According to HSE06@PBE, ordered Ge0.5Sn0.5O (space group Cmc2_1, #36) has a computed E_g (direct) of 2.917 eV. According to r2SCAN, SrSnMoO6 (space group P312) has an effective mass of electrons of 0.85 mₑ. In experiments on BP (F-43m), the static permittivity is 11 (cubic, 298 K). According to PBE, cubic BP has a static relative permittivity of 9. According to PBE+D3(BJ), MoNbS2Se2 (space group P-6m2) has a ΔH_f of -0.9 eV per atom. Measurements on Si3N4 (γ, spinel, Fd-3m) find a band gap of 5.05 eV (direct). According to HSE06@PBE, beta-Si3N4 (space group P63/m) (started as P63/m) has a computed band-gap energy of 5.8 eV. Experimentally, Ti3Sb (Pm-3n) has a volume of 17.76 Å³/atom (diffraction). According to PET-OMAD-S (machine-learned potential), A15 Ti3Sb has a V/N of 17 Å^3/atom. At the PBEsol level, BeAu2 (space group I4/mmm, #139) shows a resistivity–mean free path product in the basal plane of 8.637 10⁻¹⁶ Ω m² and a ρλ product along [001] of 9.147 10⁻¹⁶ Ω m². At the AM05 level, Mn2OS (space group P-6m2, #187) (at 10 GPa) shows a total magnetic moment per atom of 1.2 μ_B/atom. According to LDA, ordered Ga0.5In1.5O3 (space group Cm, #8) (+2.4% biaxial strain in the (001) plane, other dimensions held) has a computed E_g (direct) of 0.772 eV. At the PET-OMat-S+D3(BJ) (machine-learned potential) level, Cd2AsBr (space group P3m1, #156) (remark: doubtful: the cell is unstable against strain in DFT) shows a bulk modulus B_0 of 29 GPa. According to PBE, SiGe5P8 (space group Pm) has a crystal density of 3.252 g/cc, an average nearest-neighbor distance ⟨d_NN⟩ of 2.329 Å, a cell length a of 9.882 Å, a cell length b of 3.801 Å, a length of lattice vector c of 9.956 Å and a β angle of the conventional unit cell of 119.3 deg. According to LDA, a sheet of ZrSn3S8 (+2.4% biaxial strain in its plane) has an electron affinity (EA) of 6.2 eV.